DFT results

Ti2Fe3Sn (space group P-3m1, trigonal) | DFT (r2SCAN) | maximum atomic magnetic moment μ_max 2.55 Bohr magnetons | μ_0M 0.60 T | absolute value of the spin polarization at E_F 29 % | FM stabilisation energy against the most favourable competing order 42 meV per magnetic atom
MgMn2F6 (space group R3, rhombohedral) | r2SCAN+U | maximum atomic magnetic moment μ_max 4.27 Bohr magnetons | μ_0M 0.00 T | FM stabilisation energy against the most favourable competing order -16 meV per magnetic atom
LiFeTi2O6 (space group R3, rhombohedral) | r2SCAN+U | maximum atomic magnetic moment μ_max 3.94 Bohr magnetons | μ_0M 0.00 T | FM stabilisation energy against the most favourable competing order -2 meV per magnetic atom
Li3MnCuAs2 (space group Pmm2, orthorhombic) | DFT (r2SCAN) | maximum atomic magnetic moment μ_max 4.01 Bohr magnetons | μ_0M 0.00 T | FM stabilisation energy against the most favourable competing order -163 meV per magnetic atom
CsCrSnSe4 (space group Pm, monoclinic) | r2SCAN+rVV10 | maximum atomic magnetic moment μ_max 2.91 Bohr magnetons | μ_0M 0.00 T | FM stabilisation energy against the most favourable competing order -22 meV per magnetic atom
Nb12SnGe2Te (space group Fm-3, cubic) | DFT (r2SCAN) | maximum atomic magnetic moment μ_max 0.05 Bohr magnetons | μ_0M 0.04 T | absolute value of the spin polarization at E_F 23 %
Hf2S3 (space group R3m, rhombohedral) | DFT (r2SCAN) (remark: the magnetic order is undecided) | maximum atomic magnetic moment μ_max 0.24 Bohr magnetons | μ_0M 0.17 T | absolute value of the spin polarization at E_F 20 % | FM stabilisation energy against the most favourable competing order 1 meV per magnetic atom
CaMn5As4 (space group C2/m) | DFT (r2SCAN) | maximum atomic magnetic moment μ_max 4.43 Bohr magnetons | μ_0M 0.00 T | FM stabilisation energy against the most favourable competing order -332 meV per magnetic atom
Zr7F26 (space group Ibam, orthorhombic) | DFT (r2SCAN) (remark: the magnetic order is undecided) | maximum atomic magnetic moment μ_max 0.40 Bohr magnetons | μ_0M 0.00 T
MgCoRh2 (space group Fm-3m) | DFT (r2SCAN) | maximum atomic magnetic moment μ_max 2.44 Bohr magnetons | μ_0M 0.81 T | absolute value of the spin polarization at E_F 81 % | FM stabilisation energy against the most favourable competing order 59.6 meV per magnetic atom
FeCoAl2 (space group P4/mmm, tetragonal) | DFT (r2SCAN) | maximum atomic magnetic moment μ_max 2.09 Bohr magnetons | μ_0M 0.00 T | absolute value of the spin polarization at E_F 0.0 % | FM stabilisation energy against the most favourable competing order -15 meV per magnetic atom
stannite Cu2MnSnS4 | r2SCAN+rVV10 | maximum atomic magnetic moment μ_max 4.13 Bohr magnetons | μ_0M 0.00 T | FM stabilisation energy against the most favourable competing order -12 meV per magnetic atom [measured: ordered moment = 4.28 μB (for Mn, at 2 K, by neutron diffraction, on a single crystal), saturation moment per atom = 0.5875 μB (in a saturating field, 1.4 K, vibrating-sample magnetometry)]
NiRhH2 (space group P4/nmm, tetragonal) | DFT (r2SCAN) | maximum atomic magnetic moment μ_max 0.35 Bohr magnetons | μ_0M 0.23 T | absolute value of the spin polarization at E_F 57 % | FM stabilisation energy against the most favourable competing order 5 meV per magnetic atom
FeTi2S4 (space group Fd-3m, cubic) | DFT (r2SCAN) | maximum atomic magnetic moment μ_max 3.13 Bohr magnetons | μ_0M 0.18 T | absolute value of the spin polarization at E_F 100 % | FM stabilisation energy against the most favourable competing order 35 meV per magnetic atom
Ni2NbBO6 (space group Pnma, orthorhombic) | DFT (r2SCAN) | maximum atomic magnetic moment μ_max 1.63 Bohr magnetons | μ_0M 0.00 T | FM stabilisation energy against the most favourable competing order -3 meV per magnetic atom
CeRh2B2C (space group I4/mmm, tetragonal) | DFT (r2SCAN) | maximum atomic magnetic moment μ_max 0.55 Bohr magnetons | μ_0M 0.00 T | absolute value of the spin polarization at E_F 0.0 % | FM stabilisation energy against the most favourable competing order -11 meV per magnetic atom